Calculated properties

Compound & Symmetry & System & experiment & Theory & V/N [Å^3/atom] \\
\hline
SnSi₅Ge₆ & P-4m2, tetragonal & - & - & DFT-PBE & 23 \\
AlRuLa₂O₆ & P4/mmm, tetragonal & at 3 GPa & - & DFT-PBEsol & 11 \\
SnSiO3 & P2/c & - & - & SevenNet-l3i5 (machine-learned potential) & 14 \\
Au₂KRb & Fm-3m, cubic & at 2 GPa & - & PET-OMAD-S (machine-learned potential) & 28 \\
ZnMg₃O₄ & R-3m, rhombohedral & at 6 GPa & - & rigid-ion Morse (force field) & 9 \\
VTaO₅ & Pm, monoclinic & at 1.5 GPa & VTaO5 (Pnma) at ambient pressure: volume 16.19 Å³/atom (diffraction) & MACE-MPA-0 (machine-learned potential) & 13 \\
antimony & Pm-3m, cubic & - & volume 31.55 Å³/atom (diffraction) & r2SCAN+D4 & 29 \\
Pb₅SiC₂ & P3m1, trigonal & - & - & DFT-r2SCAN & 23 \\
LiCe2ZnIn2 & P-6m2 & - & - & DFT-PBE & 24 \\
Al₂Co₃GeO₈ & Imm2, orthorhombic & -2.25% uniaxial strain along [100] & - & DFT-PBEsol & 9 \\
rock-salt InAs & Fm-3m & - & InAs (F-43m): volume 27.79 Å³/atom (diffraction) & DFT-r2SCAN & 23 \\
AlBNAs & R3m & at 2 GPa & - & DFT (LDA) & 12 \\